Calculated properties

Q: What does GGA-PBEsol give for Ta2Se3 (space group P21/m)?
A: The calculated bandgap energy is 0.00 eV.

Task: estimate the vdW-DF-C09 result for LiHfRhGe (space group F-43m).
Answer: effective mass of electrons 0.56 m_0

Q: What does LDA give for HfFe4Al8 (space group I4/mmm) (at 10 GPa)?
A: The calculated bandgap energy is 0.00 eV.

Q: What does HISS+SOC give for CAtN (space group R3m)?
A: The calculated bandgap energy is 4.62 eV.

Task: estimate the r²SCAN result for LaZn2GeO (space group Cmcm) (on the lattice of LaZn2GeC).
Answer: density of states within about 0.2 eV of the Fermi energy 0.439 states/eV per atom

Q: What does MACE-MPA-0 (machine-learned potential) give for Ni6Al5Pb (space group Cmmm)?
A: The B_0 is 142 GPa.

Task: estimate the MS-PBEl result for Au2Cu3NiGa2 (space group Amm2) (remark: doubtful: it includes the strain energy of another functional's geometry).
Answer: formation energy per atom -0.14 eV per atom

Q: What does vdW-DF give for RuPtCu2Al2 (space group Fmm2)?
A: The density of states within about 0.2 eV of the Fermi energy is 0.526 states/eV per atom.

Task: estimate the PET-MAD-S 1.6 (machine-learned potential) result for Sr2Zn4Ga3Sn (space group P-4m2).
Answer: B_0 54 GPa

Q: What does GGA-PBEsol give for beta-Mg2SiO4 (+3.6% biaxial strain in the (001) plane)?
A: The calculated minimum direct energy gap is 4.260 eV.
In experiments on unstrained Mg2SiO4 (forsterite, Pnma), the band gap is 7.8 eV.

Q: What does PET-OMat-S (machine-learned potential) give for Ba3Mg4La (space group P4/mmm)?
A: The elastic stiffness c44 is 18.19 GPa, the Poisson's ratio (Voigt–Reuss–Hill average) is 0.212, the isotropic aggregate V_P is 3.123 km s⁻¹, the polycrystalline shear wave velocity is 1.889 km s⁻¹ and the elastic Debye temperature θ_D is 183.7 K.

Q: What does r²SCAN give for Ta6Mo (space group I4/mmm) (-4.5% biaxial strain in the (110) plane)?
A: The unit cell dimension a is 3.285 angstrom, the c-axis lattice parameter is 22.18 angstrom, the calculated density is 16.47 g/cc, the average distance from each atom to its closest neighbor is 2.702 angstrom, the min. Mo–1NN distance is 2.680 angstrom and the maximum first-shell Mo–neighbour separation r_max is 2.870 angstrom.

Q: What does HSE06 give for Li7TaO6 (space group R3) (+1% biaxial strain in the (10-10) plane, other dimensions held) (remark: doubtful)?
A: The effective mass of electrons is 2.41 m_0.

Q: What does r²SCAN give for Ca2Ga2O5 (space group Ima2) (-1% biaxial strain in the (001) plane)?
A: The maximum first-shell Ca–neighbour separation r_max is 2.565 angstrom and the lattice strain perpendicular to the (001) planes is 0.742 %.

Q: What does BEEF-vdW give for Rh4Ni (space group R-3m)?
A: The magnetic moment is 0.15 Bohr magnetons per atom.

Task: estimate the MACE-MPA-0 (machine-learned potential) result for MgBeSnPbAs4 (space group P1).
Answer: polycrystalline shear wave velocity 1.938 km s⁻¹ and elastic Debye temperature θ_D 218.8 K

Q: What does r²SCAN give for Hf6AlGaN2 (space group Amm2)?
A: The maximum first-shell Hf–neighbour separation r_max is 2.263 angstrom.

Task: estimate the WC result for Ba2SrSb2 (space group P-3m1).
Answer: calculated bandgap energy 0.19 eV

Q: What does HISS give for SrZnSi (space group P-6m2)?
A: The mean atomic volume is 24.1 Å3/atom.

Task: estimate the GGA-PBEsol result for Cu3Se2 (space group R32).
Answer: mean atomic volume 16.2 Å3/atom
Measurements on Cu3Se2 (P-421m) find a volume of 17.54 Å³/atom (diffraction).

Task: estimate the rMS-RPBEl result for HfPdAg (space group I4mm).
Answer: formation energy per atom -0.53 eV per atom

Q: What does LDA give for CaPd5AlGa (space group Cmcm)?
A: The density of states within about 0.4 eV of the Fermi energy is 0.345 states/eV per atom.

Q: What does GGA-PBEsol give for IrNi2Ge4 (space group R-3m)?
A: The formation energy per atom is -0.29 eV per atom.

Task: estimate the EAM (force field) result for Co2Pt7 (space group Fmmm).
Answer: lowest zone-centre optic mode frequency (negative when imaginary) 80.96 cm^-1